Computed values

Formula & Space group & System & Method & Remark & Result & lab value \\
\hline
Co₉WNb₂ & P4/mmm, No. 123 & tantalum substitutional on niobium, 1 in 8 & r2SCAN & - & lattice constant a 3.589 Å; lattice constant c 10.75 Å; mean distance from the doped site to its 12 nearest neighbours 2.549 Å; change in volume per atom -0.013 % & - \\
AgBiF4 & P4/mmm & (101) surface, 9.8 Å film & HSE06 & - & electron affinity 3.55 eV & - \\
Co₆HfSi₆ & P6/mmm, No. 191 & (101̄1)-oriented surface, 7.3 Å film & PBEsol & - & density of states within about 0.2 eV of the Fermi level 0.748 states/eV per atom & - \\
Dion–Jacobson layered perovskite Nb₃Ba₂CsO₁₀ & - & neutral vacant oxygen site (site 4 of 4), 32-atom cell, from the pure elements & MACE-MPA-0 (machine-learned potential) & - & formation energy 5.24 eV & - \\
MnBaP & P4/nmm, No. 129 & - & PBEsol+DMFT & - & largest lasting moment of a d shell in the paramagnet 1.653 μB; largest instantaneous moment of a d shell 2.450 μB; mass enhancement of the quasiparticles 3.327 & - \\
Nb₂PtSe₆ & C2/m, No. 12 & two-dimensional crystal, 2 layers & BEEF-vdW & - & work function 5.36 eV & - \\
Al₂Rh₃W & P4/mmm, No. 123 & - & PBEsol & - & volume 13.5 Å³/atom & - \\
YC & C2/m, No. 12 & - & r2SCAN & - & shortest distance between two atoms 1.439 Å & - \\
Al₅AgNi₄ & P4/mmm, No. 123 & neutral vacant silver site, 40-atom cell & PBEsol & - & density of states within about 0.4 eV of the Fermi level 0.377 states/eV per atom & - \\
alpha-ZrI₂ & - & - & OFR2 & - & calculated smallest direct gap 0.384 eV & band gap 0.1 eV (α (β-MoTe2 type), approximate, electrical) \\
Pd₂Pt₅Mg & I4/mmm, No. 139 & - & PBEsol & - & density of states within about 0.2 eV of the Fermi level 1.012 states/eV per atom; shear modulus (Hill average) 90.09 GPa; Young's modulus (Hill average) 238.9 GPa; elastic constant C11 310.1 GPa; elastic constant C12 197.6 GPa; elastic constant C13 182.1 GPa & - \\
Al4PAsSb2 & R3m & neutral Sb-on-P antisite, 32-atom cell, from the pure elements & r2SCAN+rVV10 & - & formation energy 0.79 eV & - \\
Al₈CuMoTa & Cm, No. 8 & neutral copper-on-aluminum antisite defect (next to 7 Al, 3 Cu and 2 Mo), 33-atom cell, from the pure elements & PET-OMat-S (machine-learned potential) & - & formation energy 0.25 eV & - \\
SnHf₄Se₉Te & Cm, No. 8 & two-dimensional crystal, 1 layer & optPBE-vdW & - & ionization energy 5.53 eV & - \\
GdAu2In & Fm-3m & neutral Au vacancy, 32-atom cell & PBEsol & - & density of states within about 0.4 eV of the Fermi level 0.612 states/eV per atom; spin polarisation near the Fermi level -33.50 %; net spin moment of the cell 56.53 μB; largest spin moment on one atom 6.986 μB & - \\
Ga₂CuTe₄ & I4̄2m, No. 121 & - & PET-OMAD-S (machine-learned potential) & - & volume 28.1 Å³/atom & - \\
ordered PbS₀.₅Se₀.₅ & P4/nmm, No. 129 & (100)-oriented surface, 13.0 Å film & r2SCAN & - & calculated smallest direct gap 1.280 eV & bulk PbS0.5Se0.5 (alloy, Fm-3m): band gap 0.33 eV (300 K) \\
SnGeSSe₃ & C2/m, No. 12 & neutral vacant selenium site (site 3 of 3), 24-atom cell, from the pure elements & vdW-DF3-opt1 & doubtful: it includes the strain energy of another functional's geometry & formation energy 0.51 eV & - \\
CoFeSrSi₂ & I4̄m2, No. 119 & - & PET-OMat-S (machine-learned potential) & - & bulk modulus 73 GPa & - \\
NiIr₃ & P6̄m2, No. 187 & (112̄0)-oriented surface, 8.1 Å film & r2SCAN & - & density of states within about 0.2 eV of the Fermi level 1.240 states/eV per atom & - \\
AlZnPdBa & R3m, No. 160 & neutral zinc-on-aluminum antisite defect, 32-atom cell & optB88-vdW & - & density of states within about 0.4 eV of the Fermi level 0.713 states/eV per atom & - \\
Zn₄PdPt & C2/m, No. 12 & (100)-oriented surface, 16.2 Å film & PBEsol & - & density of states within about 0.2 eV of the Fermi level 0.283 states/eV per atom & - \\
SnZn₅Ca₃Li₃ & Imm2, No. 44 & - & AM05 & - & formation energy -0.10 eV/atom & - \\
ZnCdMgTe₃ & Cm, No. 8 & (010)-oriented surface, 6.7 Å film & mBEEF & doubtful: it includes the strain energy of another functional's geometry & surface energy 0.30 J/m2 & - \\